DFT results

Within r²SCAN, orthorhombic B<sub>3</sub>NbZr [Cmcm, #63] is found to have a bulk modulus K of 257 GPa. Within r²SCAN, cubic CInMn<sub>3</sub> [Pm-3m, #221] is found to have a bulk modulus K of 114 GPa. monoclinic In<sub>7</sub>NiO<sub>32</sub>V<sub>8</sub> [C2/m, #12] was studied in r²SCAN, where its bulk modulus K equals 88 GPa. Within r²SCAN, Ba4O3 [Pm-3m] is found to have a bulk modulus K of 54 GPa. gruzdevite (Cu<sub>6</sub>Hg<sub>3</sub>S<sub>12</sub>Sb<sub>4</sub>) was studied in r²SCAN, where its bulk modulus K equals 59 GPa. In experiments on MgTi2O5 (Cmcm), the bulk modulus is 167 GPa (single crystal, high-pressure single-crystal X-ray diffraction to 8 GPa). Within r²SCAN+rVV10, karrooite (MgTi2O5) [Cmcm] is found to have a bulk modulus K of 181 GPa. orthorhombic Co<sub>3</sub>Ga<sub>8</sub>Pt<sub>2</sub> [Cmmm, #65] was studied in r²SCAN, where its bulk modulus K equals 141 GPa. Within r²SCAN+rVV10, monoclinic PbSe<sub>3</sub>Te [P2<sub>1</sub>/c, #14] is found to have a bulk modulus K of 21 GPa.